Calculations on orthorhombic tridymite (SiO2) (C2221) (-1.2% uniaxial strain along [100]) with GGA-PBE yield a lowest q = 0 optical phonon frequency ν_opt (minus sign if imaginary) of 50.08 cm-1, an average ε_∞ of 2.208 and a mean long-wavelength refractive index of 1.486. Experiment gives unstrained SiO2 (amorphous) an electronic permittivity of 2.13 (293 K, square of refractive index). Experiment gives unstrained SiO2 (amorphous, fused quartz) a refractive index of 1.46 (visible). Calculations on ordered Ba0.5Sr0.5O (R-3m) with LDA yield a lowest q = 0 optical phonon frequency ν_opt (minus sign if imaginary) of 82.86 cm-1 and an average ε_∞ of 4.207. With GGA-PBEsol, we obtain for ordered PbZr0.5Ti0.5O3 (I4mm) (+1.5% biaxial strain in the (001) plane, other dimensions held) a lowest q = 0 optical phonon frequency ν_opt (minus sign if imaginary) of -38.49 cm-1, an average ε_∞ of 6.790, a mean long-wavelength refractive index of 2.606 and a birefringence Δn (n_e − n_o) of -0.050. In the lab, PbZr0.5Ti0.5O3 (alloy, P4mm) shows a refractive index of 2.54 (film, ellipsometry at 633 nm). In the lab, PbZr0.5Ti0.5O3 (perovskite, P4mm) shows an electronic permittivity of 5.64 (film, spectroscopic ellipsometry). Calculations on the indium aluminum antimonide InAl5Sb6 (P3m1) with GGA-PBEsol yield a lowest q = 0 optical phonon frequency ν_opt (minus sign if imaginary) of 27.26 cm-1. Calculations on ordered WSe1.75Te0.25 (P3m1) (-3.6% biaxial strain in the (0001) plane) with GFN1-xTB (tight binding) yield a lowest q = 0 optical phonon frequency ν_opt (minus sign if imaginary) of 19.01 cm-1. Calculations on intermetallic V2Ni (Fm-3m) (at 6 GPa) with MEAM (force field) yield a lowest q = 0 optical phonon frequency ν_opt (minus sign if imaginary) of 229.3 cm-1. Calculations on YNb (P-6m2) with PET-OMAD-S (machine-learned potential) yield a lowest q = 0 optical phonon frequency ν_opt (minus sign if imaginary) of 65.12 cm-1. With GGA-PBE, we obtain for SrCaHf2O6 (Cmmm) a lowest q = 0 optical phonon frequency ν_opt (minus sign if imaginary) of -92.45 cm-1. With r²SCAN, we obtain for intermetallic RuNi (P4/mmm) (+1.5% shear strain between [001] and [100]) a lowest q = 0 optical phonon frequency ν_opt (minus sign if imaginary) of 182.0 cm-1. With MACE-MPA-0 (machine-learned potential), we obtain for ordered PbTe0.75Se0.25 (Pm-3m) (on the lattice of Ba4Te3Se) a lowest q = 0 optical phonon frequency ν_opt (minus sign if imaginary) of -95.87 cm-1. With r²SCAN, we obtain for ordered Hg0.25Mg0.75S0.5Se0.5 (P3m1) a lowest q = 0 optical phonon frequency ν_opt (minus sign if imaginary) of 29.10 cm-1. Calculations on Ir3Ni3GeSi2 (P-6) with PET-OMat-S (machine-learned potential) yield a lowest q = 0 optical phonon frequency ν_opt (minus sign if imaginary) of 71.07 cm-1. With PBE+D3(BJ), we obtain for TiSSe (P3m1) a lowest q = 0 optical phonon frequency ν_opt (minus sign if imaginary) of 134.0 cm-1. With PET-OMAD-S (machine-learned potential), we obtain for GaAlNP (P3m1) a lowest q = 0 optical phonon frequency ν_opt (minus sign if imaginary) of 109.8 cm-1. Calculations on ordered Ge0.8Sn0.2Se (R-3m) with MACE-MPA-0 (machine-learned potential) yield a lowest q = 0 optical phonon frequency ν_opt (minus sign if imaginary) of -31.08 cm-1. With r²SCAN, we obtain for hcp Os a lowest q = 0 optical phonon frequency ν_opt (minus sign if imaginary) of 166.9 cm-1. With AM05, we obtain for KBiTiO4 (P4/nmm) a lowest q = 0 optical phonon frequency ν_opt (minus sign if imaginary) of -141.9 cm-1. Calculations on 2H-WSe2 (P63/mmc) with LDA yield a lowest q = 0 optical phonon frequency ν_opt (minus sign if imaginary) of 25.20 cm-1. With PET-OMat-S (machine-learned potential), we obtain for Mg2BiSbN4 (I-4m2) a lowest q = 0 optical phonon frequency ν_opt (minus sign if imaginary) of 23.36 cm-1. Calculations on rhombohedral Bi2Se3 (R-3m) (+3% biaxial strain in the (0001) plane) with LDA yield a lowest q = 0 optical phonon frequency ν_opt (minus sign if imaginary) of 44.88 cm-1. With PET-MAD-S 1.6 (machine-learned potential), we obtain for ordered Cd0.5Zn0.5O (P-4m2) (+2.4% biaxial strain in the (001) plane, other dimensions held) a lowest q = 0 optical phonon frequency ν_opt (minus sign if imaginary) of 107.6 cm-1. Calculations on matlockite-type SrFCl (P4/nmm) with vdW-DF2 yield a lowest q = 0 optical phonon frequency ν_opt (minus sign if imaginary) of 102.3 cm-1. Calculations on ordered In0.5Ga0.5Se0.5Te0.5 (P3m1) with PET-MAD-S 1.6 (machine-learned potential) yield a lowest q = 0 optical phonon frequency ν_opt (minus sign if imaginary) of 53.16 cm-1. With MACE-MPA-0 (machine-learned potential), we obtain for the tantalum molybdenum carbide Ta5MoC6 (Cmmm) a lowest q = 0 optical phonon frequency ν_opt (minus sign if imaginary) of 77.79 cm-1.